Computed values

Task: estimate the SevenNet-0 (machine-learned potential) result for Cd3BN3 (space group P4/mmm).
Answer: elastic constant C44 22.66 GPa

Task: estimate the PBE result for 3C-Ag.
Answer: elastic constant C44 41.18 GPa
When Ag (Fm-3m) is measured, the C44 is 46 GPa (fcc, single crystal).

Q: What does SevenNet-l3i5 (machine-learned potential) give for MgLa2GeO6 (space group P4/mmm)?
A: The elastic constant C44 is 78.62 GPa, the Poisson's ratio (Hill average) is 0.264, the longitudinal speed of sound in a polycrystal is 6.587 km/s, the transverse speed of sound in a polycrystal is 3.729 km/s and the elastic Debye temperature is 540.0 K.

Q: What does PET-OMat-S (machine-learned potential) give for CaCdFe4O8 (space group R3m)?
A: The elastic constant C44 is 40.11 GPa, the Poisson's ratio (Hill average) is 0.341, the longitudinal speed of sound in a polycrystal is 6.436 km/s, the transverse speed of sound in a polycrystal is 3.158 km/s and the elastic Debye temperature is 456.4 K.

Task: estimate the PET-OMat-S (machine-learned potential) result for Y4InN5 (space group R-3m).
Answer: elastic constant C44 86.54 GPa

Q: What does PET-MAD-S 1.6 (machine-learned potential) give for NaSnSb (space group P63mc)?
A: The elastic constant C44 is 14.40 GPa, the Poisson's ratio (Hill average) is 0.272, the longitudinal speed of sound in a polycrystal is 3.180 km/s, the transverse speed of sound in a polycrystal is 1.781 km/s and the elastic Debye temperature is 187.3 K.

Q: What does PET-MAD-S 1.6 (machine-learned potential) give for YFe2Si2 (space group I4/mmm)?
A: The elastic constant C44 is 74.94 GPa, the Poisson's ratio (Hill average) is 0.266, the longitudinal speed of sound in a polycrystal is 6.326 km/s, the transverse speed of sound in a polycrystal is 3.574 km/s and the elastic Debye temperature is 482.7 K.

Task: estimate the MACE-MPA-0 (machine-learned potential) result for MoW2N3 (space group I4/mmm).
Answer: elastic constant C44 38.99 GPa, Poisson's ratio (Hill average) 0.396, longitudinal speed of sound in a polycrystal 6.202 km/s, transverse speed of sound in a polycrystal 2.575 km/s and elastic Debye temperature 397.0 K

Task: estimate the PET-OMAD-S+D3(BJ) (machine-learned potential) result for rhombohedral Sb2Se3 (space group R-3m).
Answer: elastic constant C44 38.17 GPa

Task: estimate the PBEsol result for BaSrCdAs2 (space group P3m1).
Answer: elastic constant C44 23.17 GPa

Q: What does MACE-MPA-0 (machine-learned potential) give for Ba2GeMoO6 (space group P4/mmm)?
A: The elastic constant C44 is 82.46 GPa.

Q: What does SevenNet-0 (machine-learned potential) give for Sc4IrCuAl2 (space group R-3m)?
A: The elastic constant C44 is 20.32 GPa.

Task: estimate the PBEsol result for GaAlAs2 (space group R3m) (lattice parameters set to GaAlP2 values).
Answer: elastic constant C44 26.24 GPa

Task: estimate the PBEsol result for Li2CdPb (space group Fm-3m).
Answer: elastic constant C44 35.75 GPa and Poisson's ratio (Hill average) 0.282

Q: What does PBEsol give for W (space group Im-3m)?
A: The elastic constant C44 is 152.1 GPa, the Poisson's ratio (Hill average) is 0.293, the longitudinal speed of sound in a polycrystal is 5.255 km/s, the transverse speed of sound in a polycrystal is 2.844 km/s and the elastic Debye temperature is 377.3 K.
As measured, it has a C44 of 152.7 GPa (single crystal, 293 K, ultrasonic), a Poisson's ratio of 0.28 (polycrystal, 295 K), a longitudinal speed of sound of 5.41 km/s (bulk (plate) velocity, drawn), a transverse speed of sound of 2.89 km/s (polycrystal, 295 K) and a Debye temperature of 310 K (bcc, mean value).

Q: What does MACE-MPA-0 (machine-learned potential) give for Cu2GeHfO4 (space group P-3m1)?
A: The elastic constant C44 is 13.51 GPa.

Q: What does PET-OMAD-S (machine-learned potential) give for Al7As6Sb (space group R3m)?
A: The elastic constant C44 is 30.92 GPa.

Task: estimate the EAM (force field) result for FeCo2Pd (space group P4mm).
Answer: elastic constant C44 98.44 GPa, Poisson's ratio (Hill average) 0.365, longitudinal speed of sound in a polycrystal 5.045 km/s, transverse speed of sound in a polycrystal 2.326 km/s and elastic Debye temperature 338.2 K

Task: estimate the GFN1-xTB (tight binding) result for Al4PAs3 (space group P-4m2).
Answer: elastic constant C44 40.28 GPa, Poisson's ratio (Hill average) 0.309, Vickers hardness (empirical estimate) 4.544 GPa, longitudinal speed of sound in a polycrystal 5.574 km/s, transverse speed of sound in a polycrystal 2.932 km/s and elastic Debye temperature 350.7 K

Q: What does PET-OMAD-S (machine-learned potential) give for ZrTi6N7 (space group R-3m)?
A: The elastic constant C44 is 195.8 GPa, the Poisson's ratio (Hill average) is 0.253, the longitudinal speed of sound in a polycrystal is 9.040 km/s, the transverse speed of sound in a polycrystal is 5.195 km/s and the elastic Debye temperature is 807.5 K.

Q: What does PET-OMat-S (machine-learned potential) give for LiRuP (space group P-62m)?
A: The elastic constant C44 is 77.15 GPa, the Poisson's ratio (Hill average) is 0.279, the longitudinal speed of sound in a polycrystal is 6.150 km/s, the transverse speed of sound in a polycrystal is 3.407 km/s and the elastic Debye temperature is 483.7 K.

Q: What does SevenNet-l3i5 (machine-learned potential) give for MnCoP (space group P-62m)?
A: The elastic constant C44 is 100.4 GPa.

Task: estimate the SevenNet-l3i5 (machine-learned potential) result for In2GaAlS6 (space group P-6m2).
Answer: elastic constant C44 34.43 GPa

Task: estimate the SevenNet-0 (machine-learned potential) result for TeMoO6 (space group P4/mmm).
Answer: elastic constant C44 58.31 GPa

Task: estimate the PET-MAD-S 1.6 (machine-learned potential) result for wurtzite ZnTe (space group P63mc).
Answer: elastic constant C44 20.00 GPa, Poisson's ratio (Hill average) 0.281, longitudinal speed of sound in a polycrystal 3.750 km/s, transverse speed of sound in a polycrystal 2.069 km/s and elastic Debye temperature 224.7 K
Experiment gives ZnTe (F-43m) a Poisson's ratio of 0.3 (isotropic average of measured elastic constants) and a longitudinal speed of sound of 3.8 km/s (298 K). Experiment gives ZnTe (zincblende, F-43m) a Debye temperature of 223 K (from elastic constants, low-temperature limit).

Q: What does MACE-MPA-0 (machine-learned potential) give for Ti7Ru3Al4 (space group P4mm)?
A: The elastic constant C44 is 78.93 GPa.

Q: What does PET-MAD-S 1.6 (machine-learned potential) give for GeTi2C2Sn (space group P3m1)?
A: The elastic constant C44 is 43.32 GPa.

Task: estimate the PBEsol result for Ca2AsH (space group P4/mmm).
Answer: elastic constant C44 21.35 GPa, Poisson's ratio (Hill average) 0.210, longitudinal speed of sound in a polycrystal 5.457 km/s, transverse speed of sound in a polycrystal 3.307 km/s and elastic Debye temperature 393.0 K

Task: estimate the PET-MAD-S 1.6 (machine-learned potential) result for Zr3Mo3Bi2 (space group R32).
Answer: elastic constant C44 77.41 GPa

Q: What does PET-MAD-S 1.6 (machine-learned potential) give for Ge2Pb9C (space group P3m1)?
A: The elastic constant C44 is 11.08 GPa.

Q: What does MACE-MPA-0 (machine-learned potential) give for NaAgHgO2 (space group I4mm)?
A: The elastic constant C44 is 13.99 GPa.

Q: What does PET-OMat-S (machine-learned potential) give for HfZrZn6 (space group I4mm)?
A: The elastic constant C44 is 62.42 GPa.